{"compound": "cubic double perovskite BiBa₂SbO₆", "observed": "volume 15.79 Å³/atom (diffraction)", "method": "DFT-r2SCAN", "volume [Å³ per atom]": 16}
{"compound": "SbSiSe₄", "space_group": "#12", "method": "r²SCAN+rVV10", "formation energy [eV per atom]": -0.2}
{"compound": "AlSnO2", "space_group": "P-3", "method": "r²SCAN+rVV10", "formation energy [eV per atom]": -2.4}
{"compound": "UAu₂Te₆", "space_group": "#63", "method": "r²SCAN+rVV10", "density [g/cm³]": 8.99, "energy above competing phases [meV/atom]": 150, "cohesive energy [eV/atom]": 3.44, "states at Fermi level [per eV per atom]": 0.60}
{"compound": "ZrRhMnO₅", "space_group": "#14", "method": "r²SCAN+U", "density [g/cm³]": 6.27, "energy above competing phases [meV/atom]": 29}
{"compound": "ZrCaO₂", "space_group": "#194", "method": "DFT-r2SCAN", "density [g/cm³]": 5.40, "cohesive energy [eV/atom]": 6.34}
{"compound": "PdCoCrSrP₃", "space_group": "#7", "method": "DFT-r2SCAN", "density [g/cm³]": 5.55, "energy above competing phases [meV/atom]": 78, "cohesive energy [eV/atom]": 4.19, "states at Fermi level [per eV per atom]": 0.44}
{"compound": "BaAuInO4", "space_group": "Pnna", "method": "DFT-r2SCAN", "volume [Å³ per atom]": 16}
{"compound": "RuCa₃", "space_group": "#164", "method": "DFT-r2SCAN", "volume [Å³ per atom]": 36}
{"compound": "Cu3VO6", "space_group": "P21/c", "method": "DFT-r2SCAN", "volume [Å³ per atom]": 11}
{"compound": "NbInZn₂N₄", "space_group": "#31", "method": "DFT-r2SCAN", "density [g/cm³]": 6.18, "cohesive energy [eV/atom]": 4.36}
{"compound": "V₂LuO₆", "space_group": "#2", "method": "r²SCAN+U", "density [g/cm³]": 5.89, "energy above competing phases [meV/atom]": 65}
{"compound": "MoWTe₄", "space_group": "#187", "method": "DFT-r2SCAN", "bulk modulus [GPa]": 28}
{"compound": "Nb₂SrO₅", "space_group": "#10", "method": "DFT-r2SCAN", "density [g/cm³]": 5.56, "energy above competing phases [meV/atom]": 21, "states at Fermi level [per eV per atom]": 0.16}
{"compound": "WMn₂O₇", "space_group": "#4", "method": "r²SCAN+U+rVV10", "remark": "the magnetic order is undecided", "net magnetic moment [μB per atom]": 0.1}
{"compound": "B₃P₃N₈", "space_group": "#9", "system": "no spin", "method": "DFT-HSE06", "volume [Å³ per atom]": 8}